crystal  symmetry  case  theory  mean atomic volume [Å^3/atom]  expt.
Ga$_{4}$Se$_{3}$S  #156  -  r²SCAN+D3(BJ)  23.7  -
ZnTe  #180  -  DFT (LDA)  24.1  ZnTe (F-43m): volume = 28.08 Å³/atom (diffraction)
HfZrTiN$_{3}$  #44  biaxial ε$_{∥}$ = +0.75%, (001) plane  rev-vdW-DF2  11.3  -
LaPdRuSn$_{2}$  #119  -0.8% uniaxial deformation along [001]  DFT (PBE)  22.8  -
La$_{3}$FeAl$_{2}$O$_{9}$  #123  biaxial ε$_{∥}$ = -1%, (001) plane  DFT (PBEsol)  10.7  -
β-Ga$_{2}$O$_{3}$  #12  +3% uniaxial deformation along [010]  GFN1-xTB (tight binding)  11.3  unstrained Ga2O3 (C2/m): volume = 10.44 Å³/atom (273 K, diffraction)
CaCdGeP$_{2}$  #186  +2% uniaxial deformation along [11$\bar{2}$0]  DFT (r2SCAN)  23.5  -
double perovskite Ba2YBiO6  Fm-3m  at 2.5 GPa  DFT (LDA)  15.0  Ba2YBiO6 (Fm-3m) at ambient pressure: volume = 15.73 Å³/atom (diffraction)
K$_{3}$Sb  #194  -  revPBE  45.8  volume = 42.02 Å³/atom (diffraction)
AlTaO$_{4}$  #65  -  DFT (LDA)  10.1  AlTaO4 (C2/m): volume = 11.73 Å³/atom (diffraction)
Al$_{2}$PAs  #115  -  WC  21.7  -
Ti$_{4}$VN$_{5}$  #166  biaxial ε$_{∥}$ = +1.5%, (11$\bar{2}$0) plane  GFN1-xTB (tight binding)  8.8  -